Computed values

We ran PET-OMAD-S (machine-learned potential) on α-Zr2N2S (at 4 gigapascals) and found that its mean phonon thermal conductivity κph at a temperature of 300 K is 23.34 W/m·K, its 300 K lattice thermal conductivity (LTC) transverse to the c axis is 28.22 W/m·K, its c-axis lattice thermal conductivity at room temperature is 13.59 W/m·K and its average κL at room temperature (isotopically pure) is 25.00 W/m·K.

We ran PET-OMat-S+D3(BJ) (machine-learned potential) on InAl2SbAs2 (I-4m2) (remark: doubtful) and found that its mean phonon thermal conductivity κph at a temperature of 300 K is 20.08 W/m·K, its 300 K lattice thermal conductivity (LTC) transverse to the c axis is 22.05 W/m·K, its c-axis lattice thermal conductivity at room temperature is 16.12 W/m·K and its average κL at room temperature (isotopically pure) is 20.20 W/m·K.

We ran PET-MAD-S 1.6 (machine-learned potential) on A-lanthanum sesquioxide (at 5 gigapascals) and found that its mean phonon thermal conductivity κph at a temperature of 300 K is 6.595 W/m·K, its 300 K lattice thermal conductivity (LTC) transverse to the c axis is 6.966 W/m·K, its c-axis lattice thermal conductivity at room temperature is 5.854 W/m·K and its average κL at room temperature (isotopically pure) is 6.598 W/m·K.

We ran PET-OMat-S (machine-learned potential) on zinc monoselenide (under uniaxial strain of +2% in the [001] direction) and found that its mean phonon thermal conductivity κph at a temperature of 300 K is 14.85 W/m·K, its 300 K lattice thermal conductivity (LTC) transverse to the c axis is 14.52 W/m·K, its c-axis lattice thermal conductivity at room temperature is 15.51 W/m·K and its average κL at room temperature (isotopically pure) is 15.65 W/m·K. Measurements on ZnSe (F-43m) find a thermal conductivity of 0.2 W/(cm K) (300 K, n-type, approximate). Measurements on unstrained ZnSe (F-43m) find a thermal conductivity of 18 W/(m K) (polycrystal, CVD). Measurements on unstrained ZnSe (sphalerite, F-43m) find a thermal conductivity of 19 W/(m K).

We ran PBEsol on gallium monophosphide and found that its mean phonon thermal conductivity κph at a temperature of 300 K is 102.7 W/m·K and its average κL at room temperature (isotopically pure) is 115.0 W/m·K. In experiments on it, the thermal conductivity is 77 W/(m K) (300 K, handbook value).

We ran PET-OMAD-S+D3(BJ) (machine-learned potential) on gallium monoarsenide and found that its mean phonon thermal conductivity κph at a temperature of 300 K is 34.59 W/m·K and its average κL at room temperature (isotopically pure) is 35.28 W/m·K. As measured, it has a thermal conductivity of 0.46 W/(cm K) (high resistivity).

When ScInN2 (P4/mmm) (-3% biaxial strain in the (001) plane) is calculated with PET-OMat-S (machine-learned potential) (remark: doubtful), the mean phonon thermal conductivity κph at a temperature of 300 K is 14.18 W/m·K, the 300 K lattice thermal conductivity (LTC) transverse to the c axis is 17.35 W/m·K, the c-axis lattice thermal conductivity at room temperature is 7.838 W/m·K and the average κL at room temperature (isotopically pure) is 14.20 W/m·K.

We ran PBEsol on quartz (silicon(IV) oxide) (P3121, No. 152) (remark: doubtful) and found that its mean phonon thermal conductivity κph at a temperature of 300 K is 5.055 W/m·K, its 300 K lattice thermal conductivity (LTC) transverse to the c axis is 4.017 W/m·K, its c-axis lattice thermal conductivity at room temperature is 7.131 W/m·K and its average κL at room temperature (isotopically pure) is 5.066 W/m·K. In the lab, it shows a thermal conductivity of 7.6 W/(m K) (quartz, 293 K), a thermal conductivity of 6.8 W/(m K) (α-quartz, single crystal, in the basal plane, 273 K) and a thermal conductivity of 11.1 W/(m K) (quartz, single crystal, along c, 311 K, high vacuum apparatus).

When LiBGeO4 (I-4, No. 82) is calculated with PET-MAD-S 1.6 (machine-learned potential), the mean phonon thermal conductivity κph at a temperature of 300 K is 19.68 W/m·K, the 300 K lattice thermal conductivity (LTC) transverse to the c axis is 19.35 W/m·K, the c-axis lattice thermal conductivity at room temperature is 20.35 W/m·K and the average κL at room temperature (isotopically pure) is 20.53 W/m·K.

We ran PET-OMAD-S (machine-learned potential) on 6H-SiC (P63mc) and found that its mean phonon thermal conductivity κph at a temperature of 300 K is 356.3 W/m·K, its 300 K lattice thermal conductivity (LTC) transverse to the c axis is 400.7 W/m·K, its c-axis lattice thermal conductivity at room temperature is 267.5 W/m·K and its average κL at room temperature (isotopically pure) is 401.2 W/m·K. When it is measured, the thermal conductivity is 4.9 W/(cm K) (6H, 300 K), the thermal conductivity is 490 W/(m K) (6H, single crystal, in the basal plane, 300 K, high purity) and the thermal conductivity is 273 W/(m K) (6H, single crystal, along c, 300 K, semi-insulating).

We ran PET-OMat-S (machine-learned potential) on anatase (titanium(IV) oxide) (biaxial ε∥ = -1%, (001) plane) and found that its mean phonon thermal conductivity κph at a temperature of 300 K is 8.028 W/m·K, its 300 K lattice thermal conductivity (LTC) transverse to the c axis is 9.733 W/m·K, its c-axis lattice thermal conductivity at room temperature is 4.617 W/m·K and its average κL at room temperature (isotopically pure) is 8.047 W/m·K. Experimentally, TiO2 (I41/amd) has a thermal conductivity of 13.9 W/(m K) (film, 345 nm, in the basal plane, 295 K, beam-offset time-domain thermoreflectance) and a thermal conductivity of 4.3 W/(m K) (film, 345 nm, along c, 295 K, time-domain thermoreflectance). Experimentally, TiO2 (anatase, I41/amd) has a thermal conductivity of 5.7 W/(m K) (300 nm polycrystalline sputtered film, through-thickness, electrical conductivity below 3 S/m, pulsed light heating thermoreflectance).

When aluminium arsenide is calculated with PBEsol, the mean phonon thermal conductivity κph at a temperature of 300 K is 72.71 W/m·K and the average κL at room temperature (isotopically pure) is 72.71 W/m·K. Measurements on it find a thermal conductivity of 84 W/(m K) (sphalerite, 300 K).

We ran PET-OMat-S (machine-learned potential) on marcasite-type RuAs2 (Pnnm) and found that its mean phonon thermal conductivity κph at a temperature of 300 K is 27.22 W/m·K and its average κL at room temperature (isotopically pure) is 28.92 W/m·K. Measurements on RuAs2 (Pnnm) find a thermal conductivity of 16 W/(m K) (polycrystal, 295 K, laser flash).

We ran PET-MAD-S 1.6 (machine-learned potential) on fluorite calcium difluoride (under uniaxial strain of +0.5% in the [001] direction) and found that its mean phonon thermal conductivity κph at a temperature of 300 K is 8.550 W/m·K, its 300 K lattice thermal conductivity (LTC) transverse to the c axis is 8.338 W/m·K, its c-axis lattice thermal conductivity at room temperature is 8.973 W/m·K and its average κL at room temperature (isotopically pure) is 8.587 W/m·K. As measured, unstrained CaF2 (Fm-3m) has a thermal conductivity of 9.5 W/(m K) (298 K). As measured, unstrained CaF2 (cubic, Fm-3m) has a thermal conductivity of 10 W/(m K). As measured, unstrained CaF2 (fluorite, Fm-3m) has a thermal conductivity of 9.71 W/(m K).

When GaAlSb2 (P-4m2, No. 115) (biaxial ε∥ = +0.75%, (001) plane) is calculated with PET-OMat-S+D3(BJ) (machine-learned potential), the mean phonon thermal conductivity κph at a temperature of 300 K is 31.76 W/m·K, the 300 K lattice thermal conductivity (LTC) transverse to the c axis is 32.40 W/m·K, the c-axis lattice thermal conductivity at room temperature is 30.47 W/m·K and the average κL at room temperature (isotopically pure) is 32.41 W/m·K.

We ran PET-OMat-S (machine-learned potential) on B3 zinc monoxide and found that its mean phonon thermal conductivity κph at a temperature of 300 K is 55.05 W/m·K and its average κL at room temperature (isotopically pure) is 60.81 W/m·K. In the lab, ZnO (wurtzite, P63mc) shows a thermal conductivity of 0.54 W/(cm K) (300 K).

When SrMg2N2 (P-3m1) (+1.6% uniaxial strain along [11-20]) is calculated with PET-MAD-S 1.6 (machine-learned potential), the mean phonon thermal conductivity κph at a temperature of 300 K is 9.569 W/m·K, the 300 K lattice thermal conductivity (LTC) transverse to the c axis is 10.43 W/m·K, the c-axis lattice thermal conductivity at room temperature is 7.846 W/m·K and the average κL at room temperature (isotopically pure) is 9.704 W/m·K.

When LiBeP (P4/nmm) is calculated with PET-OMat-S (machine-learned potential), the mean phonon thermal conductivity κph at a temperature of 300 K is 8.370 W/m·K, the 300 K lattice thermal conductivity (LTC) transverse to the c axis is 10.17 W/m·K, the c-axis lattice thermal conductivity at room temperature is 4.765 W/m·K and the average κL at room temperature (isotopically pure) is 8.480 W/m·K.

We ran PET-OMat-S (machine-learned potential) on wurtzite cadmium(II) selenide (P63mc, No. 186) and found that its mean phonon thermal conductivity κph at a temperature of 300 K is 8.493 W/m·K, its 300 K lattice thermal conductivity (LTC) transverse to the c axis is 8.020 W/m·K, its c-axis lattice thermal conductivity at room temperature is 9.438 W/m·K and its average κL at room temperature (isotopically pure) is 8.674 W/m·K. As measured, it has a thermal conductivity of 6.2 W/(m K) (wurtzite, single crystal), a thermal conductivity of 6.2 W/(m K) (hexagonal, point group 6mm, single crystal, in the basal plane, 293 K) and a thermal conductivity of 6.9 W/(m K) (hexagonal, point group 6mm, single crystal, along c, 293 K).

When wurtzite MgSe (P63mc) is calculated with PET-OMat-S (machine-learned potential), the mean phonon thermal conductivity κph at a temperature of 300 K is 18.91 W/m·K, the 300 K lattice thermal conductivity (LTC) transverse to the c axis is 18.06 W/m·K, the c-axis lattice thermal conductivity at room temperature is 20.61 W/m·K and the average κL at room temperature (isotopically pure) is 20.34 W/m·K.

When diamond (carbon) is calculated with PET-OMat-S (machine-learned potential), the mean phonon thermal conductivity κph at a temperature of 300 K is 2215 W/m·K and the average κL at room temperature (isotopically pure) is 3141 W/m·K. Measurements on it find a thermal conductivity of 2000 W/(m K) (diamond, 293 K).

When RbLaS2 (R-3m) is calculated with PET-OMAD-S (machine-learned potential), the mean phonon thermal conductivity κph at a temperature of 300 K is 2.070 W/m·K, the 300 K lattice thermal conductivity (LTC) transverse to the c axis is 2.157 W/m·K, the c-axis lattice thermal conductivity at room temperature is 1.896 W/m·K and the average κL at room temperature (isotopically pure) is 2.075 W/m·K.

When Al2GaN3 (P-3m1, No. 164) is calculated with PET-OMat-S+D3(BJ) (machine-learned potential), the mean phonon thermal conductivity κph at a temperature of 300 K is 19.42 W/m·K, the 300 K lattice thermal conductivity (LTC) transverse to the c axis is 20.60 W/m·K, the c-axis lattice thermal conductivity at room temperature is 17.05 W/m·K and the average κL at room temperature (isotopically pure) is 19.61 W/m·K.

We ran PBEsol on AlB3P4 (P-43m) and found that its mean phonon thermal conductivity κph at a temperature of 300 K is 92.14 W/m·K and its average κL at room temperature (isotopically pure) is 94.08 W/m·K.

We ran PBEsol on rock-salt CaS (Fm-3m) and found that its mean phonon thermal conductivity κph at a temperature of 300 K is 27.62 W/m·K and its average κL at room temperature (isotopically pure) is 29.72 W/m·K.

When Ca2PI (R-3m, No. 166) is calculated with PET-OMat-S+D3(BJ) (machine-learned potential), the mean phonon thermal conductivity κph at a temperature of 300 K is 3.220 W/m·K, the 300 K lattice thermal conductivity (LTC) transverse to the c axis is 3.734 W/m·K, the c-axis lattice thermal conductivity at room temperature is 2.194 W/m·K and the average κL at room temperature (isotopically pure) is 3.235 W/m·K.

We ran PBEsol on Zn4TeS3 (P-43m, No. 215) and found that its mean phonon thermal conductivity κph at a temperature of 300 K is 14.79 W/m·K and its average κL at room temperature (isotopically pure) is 15.80 W/m·K.

We ran PET-OMat-S (machine-learned potential) on InAl2PAs2 (P3m1) and found that its mean phonon thermal conductivity κph at a temperature of 300 K is 16.09 W/m·K, its 300 K lattice thermal conductivity (LTC) transverse to the c axis is 19.09 W/m·K, its c-axis lattice thermal conductivity at room temperature is 10.11 W/m·K and its average κL at room temperature (isotopically pure) is 16.10 W/m·K.

We ran PET-MAD-S 1.6 (machine-learned potential) on zinc-blende InP (F-43m) and found that its mean phonon thermal conductivity κph at a temperature of 300 K is 73.31 W/m·K and its average κL at room temperature (isotopically pure) is 74.02 W/m·K. Experimentally, it has a thermal conductivity of 70 W/(m K) (zincblende, 298 K).

When Rb2PtC2 (P-3m1) (-1.5% biaxial strain in the (0001) plane) is calculated with PET-OMat-S (machine-learned potential), the mean phonon thermal conductivity κph at a temperature of 300 K is 6.586 W/m·K, the 300 K lattice thermal conductivity (LTC) transverse to the c axis is 1.484 W/m·K, the c-axis lattice thermal conductivity at room temperature is 16.79 W/m·K and the average κL at room temperature (isotopically pure) is 6.641 W/m·K.

We ran PBEsol on NaCl-type strontium monotelluride and found that its mean phonon thermal conductivity κph at a temperature of 300 K is 9.214 W/m·K and its average κL at room temperature (isotopically pure) is 9.509 W/m·K.

We ran PET-OMAD-S+D3(BJ) (machine-learned potential) on layered LiCoO2 (R-3m) (-3% biaxial strain in the (10-10) plane) and found that its mean phonon thermal conductivity κph at a temperature of 300 K is 40.98 W/m·K, its 300 K lattice thermal conductivity (LTC) transverse to the c axis is 54.78 W/m·K, its c-axis lattice thermal conductivity at room temperature is 13.38 W/m·K and its average κL at room temperature (isotopically pure) is 41.95 W/m·K. In experiments on unstrained LiCoO2 (R-3m), the thermal conductivity is 4 W/(m K) (polycrystal, 280 K, steady-state).